Simulation summary

[GGA-PBE] Sn5STe4 in I4/mmm, +0.5% biaxial strain in the (001) plane: E_strained − E_unstrained = 0.551 meV/atom, mean in-plane stress σ_∥ (positive = tensile) = 0.570 GPa
[GGA-PBEsol] gamma TiAl, +2% strain applied along the [100] axis: unit-cell edge length c = 4.004 angstrom, ρ_calc = 3.902 g cm⁻³, mean nearest-neighbor separation = 2.790 angstrom, d_min(Al–first shell) = 2.790 angstrom, longest Al–neighbour distance in the first coordination sphere = 2.852 angstrom, average transverse strain = -0.572 %; vs lab value: TiAl (tetragonal P4/mmm): a = 2.826, c = 4.074 Å (phase in multiphase Dy-doped Ti-Al alloy, XRD Rietveld refinement); unstrained TiAl (γ, tetragonal, P4/mmm): density 3.84 g/cm³
[r²SCAN] LuCoSi2O7 in Cmme, #67: largest local magnetic moment (spin contribution) = 1.870 Bohr magnetons
[mBJ] antifluorite K2Te, at p = 2 GPa: calculated electronic band gap = 4.23 eV
[GGA-PBEsol] Ca2HfZrO6 in Fm-3m: enthalpy of formation = -3.22 eV atom⁻¹
[MS2] AgS in F-43m, #216: calculated electronic band gap = 0.00 eV
[PET-MAD-S 1.6 (machine-learned potential)] wurtzite GaAs in P63mc, #186, with the lattice vectors of AlAs: lowest Γ-point phonon frequency excluding acoustic modes (imaginary reported as negative) = 63.12 1/cm
[SevenNet-0+D3(BJ) (machine-learned potential)] AgYOS in Pmm2, #25: incompressibility = 79 GPa
[GGA-PBEsol] ordered Mg0.5Zn0.5O in P-6m2, #187, -0.8% strain applied along the [0001] axis: static dielectric constant = 10.5
[PET-MAD-S 1.6 (machine-learned potential)] La3AlC in Pm-3m, #221, biaxial ε_∥ = -3%, (001) plane: E_strained − E_unstrained = 25.33 meV/atom, mean in-plane stress σ_∥ (positive = tensile) = -5.172 GPa
[MACE-MPA-0 (machine-learned potential)] Mg2GeZnO4 in P4/mmm, #123: enthalpy of formation = -1.87 eV atom⁻¹
[GGA-PBEsol] MnFe5 in P2/m, #10, biaxial ε_∥ = +0.5%, (010) plane: length of lattice vector a = 2.413 angstrom, b = 3.929 angstrom, unit-cell edge length c = 6.865 angstrom, ρ_calc = 8.527 g cm⁻³, mean nearest-neighbor separation = 2.408 angstrom, d_min(Mn–first shell) = 2.409 angstrom
[GGA-PBE] rock-salt HfC in Fm-3m, -2% uniaxial strain along [001]: cell volume per atom = 12.4 Å^3/atom
[GGA-PBE] InAl2N3 in Cm, #8: calculated smallest valence-to-conduction band gap at the same k-point = 1.580 eV
[SCAN] ordered Ta0.75Nb0.25C in P-1, #2, C2/m chemical order, 42% hetero-pairs: calculated electronic band gap = 0.00 eV
[GGA-PBEsol] HfV3O8 in P2/m, #10: D(E) averaged from about 0.4 eV below to about 0.4 eV above E_F = 0.522 states/eV per atom, spin polarisation of the electronic states near the Fermi level = 96.24 %, largest local magnetic moment (spin contribution) = 1.073 Bohr magnetons
[r²SCAN] Sb2S2Te in I4/mmm: enthalpy of formation = -0.01 eV atom⁻¹
[AM05] CdCrMnO4 in C2/c, #15, +1.8% shear deformation between [100] and [010]: net magnetic moment μ = 0.00 μB/atom
[GGA-PBE] GaAl4Sb5 in Cm, +1.2% biaxial strain in the (100) plane: length of lattice vector a = 14.60 angstrom, b = 4.464 angstrom, unit-cell edge length c = 10.91 angstrom, ρ_calc = 4.251 g cm⁻³, mean nearest-neighbor separation = 2.702 angstrom, d_min(Sb–first shell) = 2.698 angstrom
[CHGNet 0.3.0 (machine-learned potential)] B2 YZn in Pm-3m (remark: without LO-TO splitting): highest phonon wavenumber at q = 0 (without LO–TO splitting) = 100 1/cm
[LDA] CsW3O9 in P6/mmm, #191, +1% strain applied along the [0001] axis: D(E) averaged from about 0.4 eV below to about 0.4 eV above E_F = 0.122 states/eV per atom
[PET-OMAD-S (machine-learned potential)] Pb4C3Ge in P-4m2, #115, biaxial ε_∥ = -1.5%, (001) plane: E_strained − E_unstrained = 2.581 meV/atom, mean in-plane stress σ_∥ (positive = tensile) = -1.295 GPa
[r²SCAN] Sn2Si5Ge in P3m1, -0.5% uniaxial strain along [11-20] (remark: doubtful: the gap is so narrow that the bands may be crossed or inverted): calculated electronic band gap = 0.03 eV
[GGA-PBEsol] NaCl-type TmAs: cell volume per atom = 23.3 Å^3/atom; vs lab value: volume 23.28 Å³/atom (diffraction)
[GGA-PBEsol] Fe2Ni3Zn in P4/mmm, #123: cell volume per atom = 11.0 Å^3/atom
[GGA-PBEsol] TaIrO4 in P21/c, #14, at p = 10 GPa (remark: doubtful: the gap is so narrow that the bands may be inverted): average electron effective mass = 0.99 m0
[GGA-PBEsol] MnCoC2O6 in R-3 (remark: without LO-TO splitting): highest phonon wavenumber at q = 0 (without LO–TO splitting) = 1370 1/cm
[GGA-PBEsol] TiV2MoN4 in P-3m1, #164, P-3m1 chemical order, 18% hetero-pairs: D(E) averaged from about 0.4 eV below to about 0.4 eV above E_F = 0.335 states/eV per atom, E − E(P3m1 order, 9% unlike pairs) = -17.46 meV/atom
[rev-vdW-DF2] MgSn2O3 in P4/nmm, #129: length of lattice vector a = 3.916 angstrom, unit-cell edge length c = 13.79 angstrom, ρ_calc = 4.864 g cm⁻³, mean nearest-neighbor separation = 2.165 angstrom
[HSE06@PBE] InGaAlN3 in Cm, #8: calculated smallest valence-to-conduction band gap at the same k-point = 2.417 eV
[SevenNet-0 (machine-learned potential)] In5AlP6 in Cm, #8, -1.5% strain applied along the [001] axis: E_strained − E_unstrained = 1.122 meV/atom, longitudinal stress in uniaxial tension (+) or compression (−) = -0.922 GPa
[GGA-PBE] Nb2CSi in Pmmn, #59, at p = 8 GPa: cell volume per atom = 13.7 Å^3/atom